DFT (r2SCAN) run on Mg₂Sn₂GeO₈ (C2, No. 5) finished: lowest Γ-point phonon frequency excluding acoustic modes (imaginary reported as negative) = 136.8 1/cm, average electronic part of the relative permittivity = 3.407, direction-averaged n(0) = 1.846
hybrid DFT (HSE06) run on Na₂Te₅ (C2/m, No. 12) finished: computed VBM–CBM gap = 0.48 eV
M05 run on Cu2TeBr6 (R-3), +2.4% uniaxial strain along [1-100], other dimensions held finished: computed VBM–CBM gap = 3.49 eV
LAK run on ZrPtPdIn (Imm2) finished: DOS near EF (about ±0.4 eV) = 0.538 states/eV per atom
DFT (r2SCAN) run on VW (Fd-3m) finished: formation energy = -0.08 eV atom⁻¹
r²SCAN+D3(BJ) run on zirconium disulfide (ZrS₂) (P6₃mc, No. 186), +1% uniaxial strain along [11-20] (remark: without LO-TO splitting) finished: highest optical phonon frequency at Γ = 350 1/cm [measured: unstrained ZrS2 (1T trigonal, P-3m1): highest zone-centre phonon = 334 cm⁻¹ (300 K, micro-Raman spectroscopy)]
HISS run on ZrMoZn₆ (P4/mmm, No. 123) finished: computed VBM–CBM gap = 0.00 eV
PBEsol+D3(BJ) run on Li₂CaTiO₄ (I4̄2m, No. 121) finished: static dielectric constant κ = 10.7
DFT (r2SCAN) run on La₂Ir₃Ge (R3̄m, No. 166) finished: lowest Γ-point phonon frequency excluding acoustic modes (imaginary reported as negative) = 28.96 1/cm
hybrid DFT (HSE06) run on HgZn₅S₄Te₂ (Cm, No. 8) (remark: without LO-TO splitting) finished: highest optical phonon frequency at Γ = 312 1/cm
DFT-LDA run on HfTi2SiC4 (P3m1), -0.8% biaxial strain in the (0001) plane finished: cell volume per atom = 12.4 Å^3/atom
optPBE-vdW run on Hf₂V₃Co (R3̄m, No. 166), +2% uniaxial strain along [11-20], other dimensions held finished: computed VBM–CBM gap = 0.00 eV
DFT (PBEsol) run on OsGaIn (I4mm) finished: cell volume per atom = 16.1 Å^3/atom
rVV10 run on SnC₂N₂O₂ (P1̄, No. 2) finished: lowest Γ-point phonon frequency excluding acoustic modes (imaginary reported as negative) = 38.58 1/cm
DFT (PBEsol) run on WAl (P1̄, No. 2) (remark: doubtful: it relaxed to a cell whose proportions differ from the given one's by over 8%) finished: DOS near EF (about ±0.4 eV) = 0.496 states/eV per atom, direction-averaged ωp = 6.730 eV, orientation-averaged ρλ product = 8.510 10⁻¹⁶ Ω m²
MACE-MPA-0 (machine-learned potential) run on Pd₃TeSe₅ (R3, No. 146) finished: formation energy = -0.29 eV atom⁻¹
r²SCAN+rVV10 run on IrRhPt4Al4 (C2/m) finished: DOS near EF (about ±0.4 eV) = 0.226 states/eV per atom
rev-vdW-DF2 run on Ta2Au (I4/mcm), on the lattice of Zr2Au finished: computed VBM–CBM gap = 0.00 eV
DFT (r2SCAN) run on PdIn₂ (I4/mcm, No. 140) (remark: doubtful) finished: DOS near EF (about ±0.2 eV) = 0.349 states/eV per atom
PET-OMat-S (machine-learned potential) run on Hg₅Zn₂S₇ (I4̄m2, No. 119) finished: bulk elastic modulus = 54 GPa
DFT-LDA run on tantalum phosphide (TaP) (I4₁md, No. 109), -3.6% uniaxial strain along [001] (remark: without LO-TO splitting) finished: highest optical phonon frequency at Γ = 426 1/cm [measured: unstrained TaP (non-centrosymmetric body-centred tetragonal (NbAs type), I41md): highest zone-centre phonon = 410.9 cm⁻¹ (single crystal, 300 K, polarized micro-Raman)]
DFT (PBEsol) run on Cr₅Pt (Cmmm, No. 65) (remark: doubtful) finished: longitudinal wave speed cL in a polycrystal = 5.750 km s⁻¹, speed of sound (shear waves, polycrystal) = 3.151 km s⁻¹, elastic Debye temperature θD = 453.7 K
DFT (r2SCAN) run on ordered Sr₁.₅Ca₀.₅MgSe₃ (C2, No. 5) finished: cell volume per atom = 26.7 Å^3/atom
hybrid DFT (HSE06) run on Y₄ZnAl (P4/mmm, No. 123) finished: DOS near EF (about ±0.2 eV) = 0.795 states/eV per atom